{"formula": "CdMgSSe", "sg": "P3m1", "xc": "PBE+D3(BJ)", "volume [Å³ per atom]": 25.3}
{"formula": "ordered RuGe₀.₅Si₀.₅", "sg": "P4/mmm, no. 123", "case": "pressure: 8 GPa", "xc": "LDA", "density of states within about 0.2 eV of the Fermi level [states/eV per atom]": 0.151, "mean Fermi velocity [10⁵ m/s]": 8.578}
{"formula": "Al6N5P", "sg": "P3m1", "case": "+2% biaxial strain in the (0001) plane, other dimensions held", "xc": "PBEsol", "density of states within about 0.4 eV of the Fermi level [states/eV per atom]": 0.054, "energy relative to the unstrained cell [meV/atom]": 10.81, "mean in-plane stress, positive in tension [GPa]": 7.061}
{"formula": "ordered AlAs₀.₅Sb₀.₅", "sg": "R3m, no. 160", "case": "-1.5% biaxial strain parallel to (0001)", "xc": "PET-OMat-S (machine-learned potential)", "remark": "without LO-TO splitting", "highest zone-center phonon [cm⁻¹]": 352}
{"formula": "CGe₄HfSi₄", "sg": "R3m, no. 160", "case": "pressure: 7.5 GPa", "xc": "PBEsol", "volume [Å³ per atom]": 17.1}
{"formula": "Al₂BiO₆Sc", "sg": "R3, no. 146", "case": "+1.6% uniaxial deformation along [0001]", "xc": "PBE", "computed smallest direct gap [eV]": 3.160}
{"formula": "As4S3Te3", "sg": "R3m", "xc": "r2SCAN+rVV10", "hole mass (harmonic mean over directions) [m_e]": 0.185}
{"formula": "AlAsIn₂P₂", "sg": "Cm, no. 8", "case": "+2% uniaxial deformation along [010]", "xc": "LDA", "volume [Å³ per atom]": 24.3}
{"formula": "TaSiC2", "sg": "P3m1", "case": "P3m1 order with 25% unlike pairs", "xc": "PBEsol", "density of states within about 0.4 eV of the Fermi level [states/eV per atom]": 0.262}
{"formula": "CoNiSi2", "sg": "P21", "case": "+1% uniaxial strain along [001]", "xc": "PET-MAD-S 1.6 (machine-learned potential)", "volume [Å³ per atom]": 10.8}
{"formula": "InGaTe3", "sg": "Cm", "xc": "PBE", "remark": "doubtful: it includes the strain energy of another functional's geometry", "formation energy [eV per atom]": -0.19}
{"formula": "CaMn2Sb2", "sg": "P-3m1", "case": "at 6 GPa", "xc": "PBE", "largest spin moment on one atom [μB]": 3.596, "expt.": "CaMn2Sb2 (trigonal CaAl2Si2-type, P-3m1) at ambient pressure: ordered moment 2.8 μB (for Mn, neutron diffraction)"}